Calculated properties

Measurements on LaB2C2 (P4/mbm) find a volume of 11.55 Å³/atom (diffraction).
Task: estimate the SCAN result for LaB2C2 (space group P4/mbm).
Answer: volume 11.5 Å³/atom

Task: estimate the MACE-MPA-0+D3(BJ) (machine-learned potential) result for O4ScTa (space group Pnc2, no. 30).
Answer: volume 11.7 Å³/atom

Q: What does r2SCAN+rVV10 give for Ti2ZnN (space group P63/mmc) (-1.2% uniaxial strain along [1-100])?
A: The volume is 12.8 Å³/atom.

Q: What does PET-MAD-S 1.6 (machine-learned potential) give for InGa2P3 (space group Cmc21) (+2.4% biaxial strain in the (100) plane)?
A: The volume is 22.7 Å³/atom.